Computed values

Calculations on InAlWO6 [P-31c, trigonal] with PBEsol yield a static dielectric constant κ of 22.9.

With PBEsol, we obtain for BSbO4 [F-43m] a bulk modulus B of 126 GPa.

Calculations on BNbO4 [F-43m, cubic] (+2% biaxial strain parallel to (001), zero out-of-plane strain) with r²SCAN yield a total energy per atom referenced to zero strain of 12.79 meV per atom and an avg. in-plane stress (+ = tension) of 5.402 GPa.

Calculations on BaAg2GeSSe3 [P1, triclinic] (uniaxial strain ε = -1% along [100]) with r²SCAN yield a volume per atom of 26.2 Å3/atom.

Calculations on Sr2CdP2 [P3m1, trigonal] with r²SCANh yield a calculated electronic band gap of 1.02 eV.

Calculations on LiNi2Ge [Immm, orthorhombic] with PBEsol+DMFT yield a largest persistent d-electron local moment in the paramagnet of 0.091 Bohr magnetons, a largest instantaneous d-shell magnetic moment of 0.957 Bohr magnetons and a mass enhancement m*/m of 1.340.

Calculations on rhombohedral barium titanium oxide with PBEsol yield a bulk modulus B of 125 GPa. As measured, it has a bulk modulus of 124 GPa (rhombohedral perovskite, 175 K, high-pressure neutron powder diffraction).

Calculations on BaSrAg2P2 [P-3m1, trigonal] (-3.6% biaxial strain parallel to (0001), zero out-of-plane strain) with PET-MAD-S 1.6 (machine-learned potential) yield a total energy per atom referenced to zero strain of 34.75 meV per atom and an avg. in-plane stress (+ = tension) of -6.805 GPa.

Calculations on Ti2AlSiGe [Imm2, orthorhombic] (at the lattice parameters of Hf2AlSiGe) with r²SCAN yield a DOS near EF (about ±0.2 eV) of 0.648 states/eV per atom.

With PBEsol+DMFT, we obtain for tetragonal monostrontium ruthenate [I4/mcm, tetragonal] (uniaxial strain ε = -2% along [001]) a largest persistent d-electron local moment in the paramagnet of 1.140 Bohr magnetons, a largest instantaneous d-shell magnetic moment of 1.820 Bohr magnetons and a mass enhancement m*/m of 2.418.

With r²SCAN+D3(BJ), we obtain for Sc3As2S [Immm, orthorhombic] (P = 5 GPa) a volume per atom of 18.4 Å3/atom.

Calculations on molybdenum(III) bromide (MoBr3) [R-3c, rhombohedral] with mBEEF (remark: not the ground state) yield a maximum spin magnetic moment on a single atom of 2.619 Bohr magnetons.

With r²SCAN, we obtain for Cu2Ga2SeS3 [C2, monoclinic] a heat of formation of -0.68 eV atom⁻¹.

Calculations on InGaI6 [C2, monoclinic] with optB86b-vdW yield a calculated Eg^dir of 1.302 eV.

With PBEsol, we obtain for BeZn4SeTe4 [Imm2, orthorhombic] (remark: without LO-TO splitting) a top zone-centre optical mode of 467 cm⁻¹.

Calculations on nickel(II) tungstate (NiWO4) [P2/c, monoclinic] ((100)-plane biaxial strain: -3%) with HSE06 (remark: not the ground state) yield a lattice parameter a of 4.758 Å, a unit cell dimension b of 5.502 Å, a c of 4.755 Å, a crystal density of 8.178 g/cc, an average nearest-neighbor distance of 1.859 Å and a minimum distance from W to its nearest neighbors of 1.786 Å. In the lab, NiWO4 (monoclinic wolframite, P2/c) shows a = 4.599, c = 4.907 Å (diffraction, on the paper's own axes).

Calculations on RbC [P-62m, hexagonal] with r²SCAN+D4 yield a lowest zone-centre optic mode frequency (negative when imaginary) of -38.82 cm⁻¹, a mean high-frequency relative permittivity of 2.649, a zero-frequency electronic refractive index (directional average) of 1.628 and a birefringence (ne − no) of 0.088.

With AM05, we obtain for CsLiHfBr4Cl2 [C2, monoclinic] (remark: doubtful) a directionally averaged hole effective mass (harmonic mean) of 5.279 mₑ.

Calculations on CaPbCl4 [P4/mmm, tetragonal] with optB88-vdW yield an elastic constant C13 of 22.41 GPa, an elastic constant C33 of 80.47 GPa, an elastic constant C44 of 4.65 GPa, a Poisson's ratio νH in the Hill approximation of 0.375, a polycrystalline longitudinal sound velocity of 3.743 km/s and a polycrystalline transverse sound velocity of 1.674 km/s.

Calculations on HfAu2 [I4/mmm, tetragonal] with MACE-MPA-0 (machine-learned potential) yield a lowest zone-centre optic mode frequency (negative when imaginary) of 96.14 cm⁻¹.

Calculations on bismuth selenide iodide (BiSeI) [P6_3mc, hexagonal] with r²SCAN+D4 yield a directionally averaged hole effective mass (harmonic mean) of 1.172 mₑ.

With PBEsol, we obtain for MgCd2S3 [P3m1] (+3.6% biaxial strain in the (0001) plane) a volume per atom of 25.0 Å3/atom.

With r²SCAN, we obtain for ZrTiGeSi3 [C2, monoclinic] an electron-phonon resistivity at 300 K of 14.6 uOhm cm.

Calculations on BaMgAu2V2O8 [P-3] with r²SCAN+D3(BJ)-ATM yield a lowest zone-centre optic mode frequency (negative when imaginary) of 17.38 cm⁻¹, a mean high-frequency relative permittivity of 5.179, a zero-frequency electronic refractive index (directional average) of 2.276 and a birefringence (ne − no) of -0.149.